Calculated properties

formula	space group	case	experimental value	theory	remark	result
Li$_2$Mn$_3$GaO$_8$	C2/m	-	-	r²SCAN+U	-	average volume per atom 10 Å^3/atom
NaB$_3$CN$_2$	Pm	NSP calculation	-	r²SCAN	-	average volume per atom 11 Å^3/atom
K$_4$NbSb$_3$O$_{12}$	R$\bar{3}$m	compare: mixture	-	RPBE against the same mixture	-	ΔE$_{RPBE}$ vs. competing-phase mixture 29 meV/atom
MnNbBr6	Pnnm	-	-	r²SCAN+U+rVV10	-	formation energy -1.1 eV per atom
V2GaB2	Pmmn	-	-	r²SCAN	-	bulk modulus B$_0$ 208 GPa
Ti$_3$Ni$_3$GaSi$_2$	P$\bar{6}$2m	-	-	GGA-PBE	-	average volume per atom 14 Å^3/atom
SnReF6	Fm-3m	-	-	r²SCAN	-	average volume per atom 20 Å^3/atom
CrSeI	I4$_1$md	-	-	r²SCAN	-	D$_{calc}$ 5.37 g/cm³; energy relative to competing phases 42 meV/atom; cohesive energy E$_c$ 3.14 eV per atom
KMnVO$_4$	I$\bar{4}$	-	KMnVO4 (P21/c): volume 14.10 Å³/atom (293 K, diffraction)	r²SCAN+U	-	average volume per atom 19 Å^3/atom
Am$_2$Mo$_3$Si$_4$	P2$_1$/c	-	-	r²SCAN	-	formation energy -0.5 eV per atom
Ag$_2$BaGeS$_4$	I$\bar{4}$2m	-	density 4.898 g/cm³ (tetragonal, calculated from X-ray cell)	HSE	-	computed E$_g$^dir 2.23 eV; D$_{calc}$ 4.80 g/cm³; energy relative to competing phases -48 meV/atom
TiVP2	Pnnm	-	-	r²SCAN	-	maximum magnetic moment on an individual atom 1.45 μB; magnetization 0.00 T; magnitude of the spin polarisation P at the Fermi energy 0.0 %; energy of the lowest non-ferromagnetic order relative to the ferromagnetic state -79 meV per magnetic atom
Au3TaSe4	P-43m	-	-	HSE	-	computed band gap 1.3 eV
ScZrCoSi2	C2/m	-	-	r²SCAN	the magnetic order is undecided	maximum magnetic moment on an individual atom 0.89 μB; magnetization 0.18 T; magnitude of the spin polarisation P at the Fermi energy 21 %; energy of the lowest non-ferromagnetic order relative to the ferromagnetic state 0.4 meV per magnetic atom
LiWS2	P21/m	-	-	r²SCAN	-	formation energy -1.0 eV per atom
TlCoCl$_3$ (thallium cobalt trichloride)	P6$_3$/mmc	-	-	r²SCAN+U+rVV10	-	computed E$_g$^dir 2.90 eV